{"compound": "Ga2IrZr5", "space_group": "I4/mmm", "method": "hybrid DFT (HSE06)", "computed band gap Eg [eV]": 0.00}
{"compound": "Cu6La2Sr", "system": "film with its surfaces parallel to the (10-10) planes, thickness ≈ 13 Å, indexed as {11-20} in the underlying hexagonal cell, Li substituted for the outermost Cu", "method": "DFT (r2SCAN)", "computed band gap Eg [eV]": 0.00}
{"compound": "FeHfGe(001) surface", "space_group": "P4/nmm", "system": "18.7 Å thin film", "method": "DFT (r2SCAN)", "computed band gap Eg [eV]": 0.00}
{"compound": "BeSr3N2O(110) surface", "space_group": "P4/mmm", "system": "13.2 Å thin film", "method": "HISS", "computed band gap Eg [eV]": 2.19}
{"compound": "SnCaBa(001) surface", "space_group": "Pnma", "system": "9.6 Å thin film", "method": "hybrid DFT (HSE06)", "computed band gap Eg [eV]": 0.62}
{"compound": "Pt4BaB4(001) surface", "space_group": "I4/m", "system": "5.3 Å thin film", "method": "hybrid DFT (HSE06)", "computed band gap Eg [eV]": 0.00}
{"compound": "Sb2O3 (antimony trioxide)", "space_group": "Pccn", "method": "HSE06@PBE", "computed band gap Eg [eV]": 3.10, "measured": "band gap = 3.32 eV (powder, UV-Vis diffuse reflectance)"}
{"compound": "Sn3Pd2IrLa3(10-10) surface", "space_group": "P-62m", "system": "19.6 Å thin film", "method": "hybrid DFT (HSE06)", "computed band gap Eg [eV]": 0.00}
{"compound": "KTe (dipotassium ditelluride)", "space_group": "P63/mmc", "system": "(11-20)-oriented surface, 8.3 Å thin film", "method": "DFT (LDA)", "computed band gap Eg [eV]": 0.59}
{"compound": "Pd2SrP4(100) surface", "space_group": "I4/mmm", "system": "10.3 Å thin film", "method": "DFT (PBEsol)", "computed band gap Eg [eV]": 0.00}
{"compound": "Sc2PtNiZn4", "space_group": "Amm2", "method": "DFT (PBEsol)", "computed band gap Eg [eV]": 0.00}
{"compound": "Hg2MgTe3(100) surface", "space_group": "Cmc21", "system": "20.6 Å thin film", "method": "DFT (r2SCAN)", "computed band gap Eg [eV]": 1.15}